Calculated properties

compound & symmetry & functional & remark & result & measured \\
\hline
GdBr2Cl & C2/m & r²SCAN+rVV10 & - & largest local moment 6.95 μB; spontaneous magnetization 0.00 T; energetic preference for ferromagnetism over the lowest-lying alternative ordering -2 meV per magnetic atom & - \\
ScWO4 & P-1 & r²SCAN+U & the magnetic order is undecided & largest local moment 0.40 μB; spontaneous magnetization 0.17 T; energetic preference for ferromagnetism over the lowest-lying alternative ordering 0.0 meV per magnetic atom & - \\
thiospinel Cr$_2$MnS$_4$ & - & r2SCAN & - & largest local moment 4.14 μB; spontaneous magnetization 0.54 T; energetic preference for ferromagnetism over the lowest-lying alternative ordering -5 meV per magnetic atom & ordered moment 4.7 μB (for Mn, at 4.2 K, by neutron diffraction), net moment 0.176 μB/atom (roughly, in a non-collinear structure of the Yafet–Kittel type, at 1.8 K, by SQUID magnetometry, on a single crystal) \\
La7CeAg8O16 & R-3m & B3LYP & - & largest local moment 0.94 μB; spontaneous magnetization 0.02 T & - \\
tetragonal NbRuO$_4$ & I4$_1$md & r2SCAN & - & largest local moment 0.59 μB; spontaneous magnetization 0.17 T; abs((N_↑ − N_↓)/(N_↑ + N_↓)) at E$_F$ 100 %; energetic preference for ferromagnetism over the lowest-lying alternative ordering 4 meV per magnetic atom & - \\
tetragonal Mg$_2$Sc$_2$Y & I4/mmm & r2SCAN & - & largest local moment 0.38 μB; spontaneous magnetization 0.10 T; abs((N_↑ − N_↓)/(N_↑ + N_↓)) at E$_F$ 13 %; energetic preference for ferromagnetism over the lowest-lying alternative ordering 12 meV per magnetic atom & - \\
monoclinic Ti$_5$La$_4$Si$_4$O$_{22}$ & C2/m & r2SCAN & the magnetic order is undecided & largest local moment 0.68 μB; spontaneous magnetization 0.00 T; energetic preference for ferromagnetism over the lowest-lying alternative ordering -13 meV per magnetic atom & - \\
monoclinic CuCaGe$_2$O$_6$ & C2/c & r2SCAN & - & largest local moment 0.71 μB; spontaneous magnetization 0.00 T; energetic preference for ferromagnetism over the lowest-lying alternative ordering -4 meV per magnetic atom & - \\
GdCl3 & Cmcm & r2SCAN & the magnetic order is undecided & largest local moment 6.96 μB; spontaneous magnetization 0.80 T; energetic preference for ferromagnetism over the lowest-lying alternative ordering 0.0 meV per magnetic atom & GdCl3 (P63/m): saturation magnetisation 0.845 T (extrapolated to 0 K) \\
ZnScCrS4 & Imma & r2SCAN & - & largest local moment 2.76 μB; spontaneous magnetization 0.00 T; energetic preference for ferromagnetism over the lowest-lying alternative ordering -9 meV per magnetic atom & - \\
hexagonal CrKO$_2$ & P6$_3$/mmc & r²SCAN+rVV10 & - & largest local moment 2.43 μB; spontaneous magnetization 0.00 T; energetic preference for ferromagnetism over the lowest-lying alternative ordering -15 meV per magnetic atom & - \\
C1b PtMnSb & - & r2SCAN & - & largest local moment 4.12 μB; spontaneous magnetization 0.81 T; abs((N_↑ − N_↓)/(N_↑ + N_↓)) at E$_F$ 43 %; energetic preference for ferromagnetism over the lowest-lying alternative ordering 125 meV per magnetic atom & ordered moment 4.02 μB (for Mn, XMCD sum rules), saturation magnetisation 0.691 T (bulk value, approximate) \\
monoclinic Sn$_5$PbCo$_3$ & C2/m & r2SCAN & - & largest local moment 1.13 μB; spontaneous magnetization 0.12 T; abs((N_↑ − N_↓)/(N_↑ + N_↓)) at E$_F$ 67 %; energetic preference for ferromagnetism over the lowest-lying alternative ordering 21 meV per magnetic atom & - \\
Sm2CoGa3 & Pmm2 & r²SCAN+rVV10 & 4f moments left out & largest local moment 1.58 μB; spontaneous magnetization 0.00 T; abs((N_↑ − N_↓)/(N_↑ + N_↓)) at E$_F$ 0.00 %; energetic preference for ferromagnetism over the lowest-lying alternative ordering -7 meV per magnetic atom & - \\
triclinic ReHf$_{15}$O$_{32}$ & P1 & r2SCAN & the magnetic order is undecided & largest local moment 1.44 μB; spontaneous magnetization 0.07 T; energetic preference for ferromagnetism over the lowest-lying alternative ordering 0.0 meV per magnetic atom & - \\
tetragonal ordered Zr$_{0.5}$Ti$_{1.5}$Sb & I4mm & r2SCAN & the magnetic order is undecided & largest local moment 0.11 μB; spontaneous magnetization 0.02 T; abs((N_↑ − N_↓)/(N_↑ + N_↓)) at E$_F$ 16 %; energetic preference for ferromagnetism over the lowest-lying alternative ordering 0.0 meV per magnetic atom & - \\
monoclinic Nb$_7$NiBa$_8$O$_{28}$ & Cm & r2SCAN & the magnetic order is undecided & largest local moment 2.09 μB; spontaneous magnetization 0.07 T; energetic preference for ferromagnetism over the lowest-lying alternative ordering 0.0 meV per magnetic atom & - \\
monoclinic MoAlO$_3$ & P2$_1$/m & r2SCAN & - & largest local moment 0.51 μB; spontaneous magnetization 0.00 T; energetic preference for ferromagnetism over the lowest-lying alternative ordering -57 meV per magnetic atom & - \\
monoclinic Ni$_2$CoSc$_8$ & C2/m & r2SCAN & the magnetic order is undecided & largest local moment 1.08 μB; spontaneous magnetization 0.01 T; abs((N_↑ − N_↓)/(N_↑ + N_↓)) at E$_F$ 22 %; energetic preference for ferromagnetism over the lowest-lying alternative ordering 1 meV per magnetic atom & - \\
triclinic W$_{12}$TiAl$_7$O$_{48}$ & P1 & r2SCAN & the magnetic order is undecided & largest local moment 0.61 μB; spontaneous magnetization 0.01 T; energetic preference for ferromagnetism over the lowest-lying alternative ordering 0.0 meV per magnetic atom & - \\
cubic RuFe & Pm-3m & r2SCAN & - & largest local moment 3.18 μB; spontaneous magnetization 0.00 T; abs((N_↑ − N_↓)/(N_↑ + N_↓)) at E$_F$ 0.00 %; energetic preference for ferromagnetism over the lowest-lying alternative ordering -59 meV per magnetic atom & - \\
triclinic CuNb$_8$Mo$_3$O$_{32}$ & P1 & r2SCAN & the magnetic order is undecided & largest local moment 0.40 μB; spontaneous magnetization 0.02 T; energetic preference for ferromagnetism over the lowest-lying alternative ordering 0.0 meV per magnetic atom & - \\
α-Fe$_2$O$_3$ & R-3c & HSE06 & - & largest local moment 3.93 μB; spontaneous magnetization 0.00 T; energetic preference for ferromagnetism over the lowest-lying alternative ordering -245 meV per magnetic atom & ordered moment 5 μB (α, corundum, for Fe), saturation magnetisation 0.00276 T (hematite (α), weak moment from spin canting) \\
tetragonal Pt$_4$Ni & I4/m & r2SCAN & - & largest local moment 1.05 μB; spontaneous magnetization 0.40 T; abs((N_↑ − N_↓)/(N_↑ + N_↓)) at E$_F$ 44 %; energetic preference for ferromagnetism over the lowest-lying alternative ordering 29 meV per magnetic atom & - \\